Calculated properties

1. Mn2NiZnSb in P-6m2: r²SCAN largest atomic moment 3.78 μB, magnetisation 1.14 T, size of the spin polarisation at Fermi level 20 %, lead of parallel spins over the best other order 14 meV per magnetic atom
2. epsilon-Fe₂O₃: r2SCAN+U largest atomic moment 3.90 μB, magnetisation 0.00 T, lead of parallel spins over the best other order -234 meV per magnetic atom; vs expt.: Fe2O3 (Pna21): ordered moment = 3.9 μB (nanostructure, for Fe, neutron powder diffraction at 200 K), saturation moment per atom = 0.09378 μB (nanostructure, 5 K, SQUID magnetometry)
3. AgCr2Se3Cl in Ima2: r²SCAN largest atomic moment 3.01 μB, magnetisation 0.46 T, lead of parallel spins over the best other order 36 meV per magnetic atom
4. CaFeO3 in R-3c: r²SCAN largest atomic moment 3.12 μB, magnetisation 0.85 T, size of the spin polarisation at Fermi level 5 %, lead of parallel spins over the best other order 8 meV per magnetic atom; vs expt.: CaFeO3 (Pnma): ordered moment = 3.5 μB (for Fe, the larger of two Fe moments, in a spiral model, at 15 K, by neutron diffraction, on a powder)
5. intermetallic MnGaAl in P4/mmm: r²SCAN largest atomic moment 2.60 μB, magnetisation 0.00 T, size of the spin polarisation at Fermi level 0.0 %, lead of parallel spins over the best other order -31.1 meV per magnetic atom
6. Sr3Ir2O9 in C2: r2SCAN+rVV10 largest atomic moment 0.92 μB, magnetisation 0.00 T, lead of parallel spins over the best other order -124.7 meV per magnetic atom
7. calcium vanadium technetium oxide Ca₂VTcO₆ in P2₁/c: r2SCAN+U largest atomic moment 1.51 μB, magnetisation 0.00 T, lead of parallel spins over the best other order -59.1 meV per magnetic atom
8. K4MnO3I2 in P21/m: r2SCAN+rVV10 largest atomic moment 2.40 μB, magnetisation 0.00 T, lead of parallel spins over the best other order -164 meV per magnetic atom
9. strontium chromium arsenide SrCr₂As₂ in I4/mmm: r²SCAN largest atomic moment 3.13 μB, magnetisation 0.00 T, size of the spin polarisation at Fermi level 0.0 %, lead of parallel spins over the best other order -246 meV per magnetic atom; vs expt.: ordered moment = 1.9 μB (for Cr, give or take 0.1, at 12 K, by neutron diffraction, on a polycrystal)
10. FeO₂H in I4₁md: r²SCAN largest atomic moment 3.74 μB, magnetisation 0.00 T, lead of parallel spins over the best other order -139 meV per magnetic atom; vs expt.: FeO2H (α (goethite), Pnma): ordered moment = 4 μB (for Fe); FeO2H (α, goethite, Pnma): saturation magnetisation = 0.0025 T (298 K, approximate, weak ferromagnetism of antiferromagnet)
11. uranium boride UB₆ in Pm-3m: GGA-PBE largest atomic moment 2.19 μB, magnetisation 0.00 T, size of the spin polarisation at Fermi level 0.0 %, lead of parallel spins over the best other order -132 meV per magnetic atom
12. CaVO3 in P4mm: r2SCAN+U+rVV10 largest atomic moment 0.70 μB, magnetisation 0.00 T, lead of parallel spins over the best other order -61 meV per magnetic atom
13. intermetallic TiFe₂Al₅ in I4/mmm: r²SCAN largest atomic moment 2.47 μB, magnetisation 0.46 T, size of the spin polarisation at Fermi level 53 %, lead of parallel spins over the best other order 7.8 meV per magnetic atom
14. zinc iron chromium oxide Zn₂Fe₃CrO₈ in R-3m: r2SCAN+U largest atomic moment 4.01 μB, magnetisation 0.94 T, lead of parallel spins over the best other order -28 meV per magnetic atom
15. Cr₂ZnO₂Cl₄ in C2/m: r2SCAN+rVV10 (remark: the magnetic order is undecided) largest atomic moment 2.42 μB, magnetisation 0.41 T, lead of parallel spins over the best other order 0.0 meV per magnetic atom
16. sodium copper chromium selenide Na₄Cu₃Cr₆Se₁₂ in P1: r2SCAN+rVV10 largest atomic moment 3.60 μB, magnetisation 0.46 T, size of the spin polarisation at Fermi level 98 %, lead of parallel spins over the best other order 15 meV per magnetic atom
17. manganese scandium aluminum oxide Mn₃ScAl₄O₁₂ in Im-3: r2SCAN+U largest atomic moment 3.36 μB, magnetisation 0.00 T, lead of parallel spins over the best other order -8 meV per magnetic atom
18. lithium manganese selenide LiMnSe₂ in I-42d: r²SCAN largest atomic moment 3.84 μB, magnetisation 0.49 T, size of the spin polarisation at Fermi level 100 %, lead of parallel spins over the best other order 38 meV per magnetic atom
19. manganese chromium bromide MnCrBr₄ in Fdd2: r2SCAN+U+rVV10 largest atomic moment 4.54 μB, magnetisation 0.29 T, lead of parallel spins over the best other order -8.6 meV per magnetic atom
20. Nd5Fe2O12 in C2: r2SCAN+U (remark: 4f moments left out; the magnetic order is undecided) largest atomic moment 3.29 μB, magnetisation 0.30 T, lead of parallel spins over the best other order 0.0 meV per magnetic atom
21. TiV3O6 in R3: r2SCAN+U largest atomic moment 1.77 μB, magnetisation 0.00 T
22. lithium cadmium iron sulfide Li₃Cd₂Fe₃S₈ in Cc: r2SCAN+rVV10 largest atomic moment 3.56 μB, magnetisation 0.17 T, lead of parallel spins over the best other order -256 meV per magnetic atom
23. mercury manganese fluoride Hg₇Mn₃F₂₀ in R-3m: r2SCAN+U largest atomic moment 4.30 μB, magnetisation 0.00 T, size of the spin polarisation at Fermi level 0.0 %, lead of parallel spins over the best other order -4 meV per magnetic atom
24. cadmium chromium selenide CdCr₂Se₄ in P6₃mc: r²SCAN largest atomic moment 3.01 μB, magnetisation 0.45 T, lead of parallel spins over the best other order 4.2 meV per magnetic atom; vs expt.: CdCr2Se4 (Fd-3m): saturation magnetisation = 0.45 T (extrapolated to 0 K)